TlAlSe2 (I4/mcm): theory against experiment

### Lattice constant a
| source | value | notes |
|---|---|---|
| LDA | 7.862 Å | calculated |
| PBEsol | 7.981 Å | calculated |
| lab | 8.131 Å | - |

### Lattice constant c
| source | value | notes |
|---|---|---|
| PBEsol | 6.324 Å | calculated |
| LDA | 6.254 Å | calculated |
| lab | 6.325 Å | - |